Computed values

Within DFT-LDA, TiSe2 (R-3m) is found to have a density of states within about 0.2 eV of the Fermi level of 0.317 states/eV per atom and a mean Fermi velocity of 3.692 10⁵ m/s.

rutile VO2 was studied in DFT-LDA (remark: without LO-TO splitting), where its highest zone-center phonon equals 731 cm-1. Measurements on VO2 (low-temperature phase, P21/c) find a highest zone-centre phonon of 710 cm⁻¹ (infrared-active, E perpendicular to a_m, infrared spectroscopy).

Within revTPSS, NbAlO4 (P21212) is found to have a calculated band gap of 2.37 eV.

Within M06-SX, Cd2BeS3 (P3m1) is found to have a calculated band gap of 2.62 eV.

InCuBaSi2 (I-4m2) (using the BaCuAlSi2 cell parameters) was studied in DFT (PBEsol), where its density of states within about 0.2 eV of the Fermi level equals 0.213 states/eV per atom.

Within r2SCAN meta-GGA, NaRbBi2Te4 (C2) is found to have a calculated smallest direct gap of 1.326 eV.

Au2AgPdIn2 (P-4m2) was studied in PET-OMat-S (machine-learned potential), where its volume equals 22.0 Å³/atom.

BiCa (P63/mmc) ((0001) in-plane biaxial strain of -0.8%) was studied in PET-OMat-S (machine-learned potential) (remark: without LO-TO splitting), where its highest zone-center phonon equals 176 cm-1.

ordered LiCl0.75Br0.25 (Pm-3m) was studied in DSH+SOC, where its calculated smallest direct gap equals 8.919 eV.

Within HSE06 hybrid DFT, B3N2P (I-4m2) (uniaxially strained by -2.4% along [110]) is found to have a calculated smallest direct gap of 2.522 eV.

Within r2SCAN meta-GGA, BaSrTe2 (R3m) (remark: without LO-TO splitting) is found to have a highest zone-center phonon of 141 cm-1.

Within DFT (PBEsol), Zn3PbSe2Te2 (Cm) is found to have a lowest optical phonon at the zone centre (negative if imaginary) of 24.62 cm⁻¹.

Within MACE-MPA-0+D3(BJ) (machine-learned potential), AgMn2InTe4 (I-42m) (+1.5% biaxial strain in the (001) plane) is found to have an energy relative to the unstrained cell of 1.307 meV/atom and a mean in-plane stress, positive in tension of 0.419 GPa.

Pb4GeSe3Te2 (R3m) (on the lattice of Pb4SnSe3Te2) was studied in HSE06 hybrid DFT (remark: doubtful: the cells may differ in a second way, such as a distortion that only some of them made, so their differences needn't come from the stated change; without LO-TO splitting), where its highest zone-center phonon equals 153 cm-1.

Nb2CN (Pmmn) was studied in DFT (PBEsol), where its formation energy equals -0.92 eV/atom.

ZnCu3MnHf (R3m) was studied in r2SCAN meta-GGA (remark: not the ground state; doubtful: the cell and its end members may not have kept one structure), where its energy of mixing from HfCu4Zn and HfMn4Zn in the F-43m structure equals 17.90 meV/atom.

Within r2SCAN+rVV10, SnCa2GeCl8 (P-1) is found to have an electron effective mass of 0.73 m_e.

Within DFT-LDA, rock-salt ScN (Fm-3m) (remark: without LO-TO splitting) is found to have a highest zone-center phonon of 320 cm-1. Experimentally, ScN (Fm-3m) has a highest zone-centre phonon of 340.7 cm⁻¹ (film, spectroscopic ellipsometry).

CdZn2SeTe2 (P2) (+2.4% uniaxial strain along [010]) was studied in Stillinger-Weber (force field) (remark: doubtful: it relaxed to a cell whose proportions differ from the given one's by over 8%), where its volume equals 26.5 Å³/atom.

Zr6PtSb2 (P-62m) (+2.4% biaxial strain in the (11-20) plane) was studied in DFT (PBEsol), where its density of states within about 0.2 eV of the Fermi level equals 0.758 states/eV per atom, its energy relative to the unstrained cell equals 15.16 meV/atom and its mean in-plane stress, positive in tension equals 4.550 GPa.

RhAgRb2H6 (P-3m1) ((0001) in-plane biaxial strain of -1.5%) was studied in HSE06 hybrid DFT, where its calculated smallest direct gap equals 3.401 eV.

Within r2SCAN meta-GGA, Mo2V (I4/mmm) is found to have a resistivity times mean free path, ρλ (in the basal plane) of 8.066 10⁻¹⁶ Ω m² and a resistivity times mean free path, ρλ (along c) of 8.128 10⁻¹⁶ Ω m².

Rh4Sn3Pb5 (P-43m) (+2.4% uniaxial strain along [110], other dimensions held) was studied in DFT (PBEsol), where its lowest optical phonon at the zone centre (negative if imaginary) equals 43.27 cm⁻¹.

Ti3C2 (C2/m) was studied in HSE06 hybrid DFT (remark: doubtful: it includes the strain energy of another functional's geometry), where its formation energy equals -0.96 eV/atom.

Sr4Ba2Se3Te3 (C2/m) was studied in PET-OMat-S (machine-learned potential), where its transverse speed of sound in a polycrystal equals 2.098 km/s and its elastic Debye temperature equals 208.7 K.

Within r2SCAN meta-GGA, AlB2N3 (P-4m2) (+1.5% biaxial strain parallel to (001), zero out-of-plane strain) is found to have a calculated band gap of 2.95 eV.

α-GeTe (R3m) was studied in LDA (VWN) (remark: doubtful), where its calculated band gap equals 0.57 eV. Experiment gives it an optical gap of 0.8 eV (crystalline, approximate absorption edge, probably Burstein-shifted above the true gap).

AlInMgSe4 (I-4) was studied in r2SCAN+D4, where its static dielectric constant equals 8.2.

Ni2LaCaSi4 (Amm2) (+3% biaxial strain parallel to (100), zero out-of-plane strain) was studied in TM, where its density of states within about 0.2 eV of the Fermi level equals 0.440 states/eV per atom.

Within HSE06 hybrid DFT, InYAgNaI6 (R3) (remark: without LO-TO splitting) is found to have a highest zone-center phonon of 158 cm-1.

Al6CuPt (P4/mmm) was studied in HSE06 hybrid DFT, where its density of states within about 0.2 eV of the Fermi level equals 0.331 states/eV per atom.

Within MACE-MPA-0 (machine-learned potential), SnGe6C (P3m1) (uniaxially strained by +1.5% along [0001]) (remark: without LO-TO splitting) is found to have a highest zone-center phonon of 428 cm-1.